First-principles data

r²SCAN run on thortveitite-type Mn₂As₂O₇ (110) surface, film 10.4 angstroms in thickness (remark: not the ground state) finished: ionization potential (IP) = 5.7 eV
r²SCAN run on YSc₂Pd₄Zn (space group #166), substitutional lutetium impurity at the yttrium site, 1 out of 4 finished: average DOS within approximately ±0.4 eV of the Fermi level = 0.586 states/eV per atom
HSE06 run on Sc₅As₄Se (010) surface (space group #71), film 8.1 angstroms in thickness finished: calculated electronic band gap = 0.0 eV
r²SCAN run on Hg₂Zn₃CdS₂Se₄ (space group #1) finished: incompressibility = 60 GPa
r²SCAN+D3(BJ) run on LaFAt₂ (space group #160), substitutional tellurium impurity at the astatine site (site 1 of 2), 1 out of 14 finished: total spin moment per cell = 1 μ_B, largest on-site spin moment = 0.517 μ_B
PBEsol run on NpCl₃ (0001) surface (space group #176), film 8.4 angstroms in thickness (remark: doubtful) finished: WF = 4.5 eV
HSE06 run on HgZn₆S₅Se₂ (space group #160) finished: calculated widest band gap in the vicinity of the Fermi level = 1.209 eV, calculated HOMO-LUMO gap = 1.209 eV
HSE06 run on Hf₃SnO₈ (space group #3), substitutional bismuth impurity at the hafnium site (site 1 of 3), 1 out of 6 (remark: doubtful: it includes the strain energy of another functional's geometry) finished: energy of substitution = 9.0 eV
PET-OMat-S (machine-learned potential) run on Ti₂MoSb (110) surface (space group #123), film 12.0 angstroms in thickness finished: specific surface energy = 1.2 J m⁻²
r²SCAN run on Ag₂Cu₅ (112̄0) surface (space group #166), film 5.3 angstroms in thickness finished: average nearest-neighbor distance = 2.477 angstrom, height difference between the highest and lowest nuclei in the film = 4.445 angstrom, shortest nearest-neighbor distance = 2.403 angstrom
PBEsol run on PbFCl-type CeOCl (space group #129) finished: spin polarisation in the vicinity of the Fermi level = 98.76 %, largest on-site spin moment = 0.897 μ_B
HSE06 run on IrAsTe (space group P21/c), (100) surface, 12.4 Å film (remark: doubtful: it includes the strain energy of another functional's geometry) finished: specific surface energy = 0.8 J m⁻²
sX-LDA run on SrTe (space group P63/mmc), (10-10) surface, 11.9 Å film finished: EA = 3.4 eV [lab value: SrTe (Fm-3m): electron affinity 2.4 eV (temperature dependence of conductivity and thermionic emission)]
r²SCAN run on YZr₂Ni₉ (space group #123), neutral nickel vacancy (site 4 of 4), 48-atom cell, μ_i = μ_i(pure element) finished: formation enthalpy = 1.2 eV
HSE06 run on Cd5S3Se2 (space group Immm), Cl substituting for S (site 1 of 2), 1 in 9 finished: energy of substitution = -0.4 eV
r²SCAN run on BeP₂ (space group #14), neutral copper interstitial, simulation box of 24 atoms finished: calculated widest band gap in the vicinity of the Fermi level = 1.106 eV, calculated HOMO-LUMO gap = 0.000 eV
r²SCAN run on ordered Ge₂.₅Si₁.₅C₃ (space group #8), substitutional aluminum impurity at the silicon site (site 3 of 3), 1 out of 9 finished: average DOS within approximately ±0.4 eV of the Fermi level = 0.130 states/eV per atom
PBEsol run on ScMnAsO (space group #129), neutral manganese vacancy, 32-atom cell, μ_i = μ_i(pure element) finished: formation enthalpy = 0.8 eV
LDA run on Sc₅Ge₃ (space group #69) finished: average DOS within approximately ±0.4 eV of the Fermi level = 1.078 states/eV per atom
r²SCAN run on Ba₄PtO₆ (space group #167), neutral barium self-interstitial, 44-atom cell, μ_i = μ_i(pure element) finished: formation enthalpy = 2.7 eV
r²SCAN run on RbHS (010) surface (space group #11), film 10.1 angstroms in thickness finished: calculated electronic band gap = 3.6 eV
PBEsol run on CaC2-type YC₂, substitutional barium impurity at the yttrium site, 1 out of 8 finished: energy of substitution = 2.5 eV
HISS run on Nb3WSe8 (space group Cm) finished: calculated electronic band gap = 0.0 eV
HSE06 run on ordered InP₀.₂As₀.₈ (100) surface (space group #44), film 8.6 angstroms in thickness finished: EA = 3.8 eV
r²SCAN run on BaIr2 (space group P4332) finished: a = 6.745 angstrom, density ρ = 11.29 g/cm^3, average nearest-neighbor distance = 2.687 angstrom, shortest nearest-neighbor distance = 2.412 angstrom
HISS run on ZrNb2MoS8 (space group Imm2) finished: largest on-site spin moment = 0.676 μ_B
PBEsol run on NiCo2Ge2 (space group P-6m2) (remark: not the ground state; without LO-TO splitting) finished: top zone-centre optical mode = 345 cm-1
HSE06 run on Mn2CoAl (space group F-43m), Zr substituting for Mn (next to 4 Co and 4 Mn), 1 in 16 (remark: doubtful: the moment doesn't fit the electron count, so bands are partly filled on this k-mesh) finished: calculated HOMO-LUMO gap = 0.000 eV, total spin moment per cell = 62.25 μ_B, largest on-site spin moment = 3.806 μ_B
HSE12 run on EuZnSbF (space group P4/nmm), (101) surface, 7.7 Å film (remark: doubtful: this k-mesh is coarse for a metal) finished: ionization potential (IP) = 4.4 eV
r²SCAN run on Mo (space group Pm-3n) finished: a = 5.027 angstrom, density ρ = 10.03 g/cm^3, average nearest-neighbor distance = 2.588 angstrom, shortest nearest-neighbor distance = 2.514 angstrom [lab value: Mo (bc cubic, Im-3m): density 10.2 g/cm³ (293 K)]
r²SCAN run on CaRh₂Ge₂ (space group #129), neutral rhodium vacancy (4-fold site), simulation box of 30 atoms finished: average DOS within approximately ±0.4 eV of the Fermi level = 0.447 states/eV per atom
HSE06 run on MgAs₂P₂ (space group #14) finished: calculated electronic band gap = 0.8 eV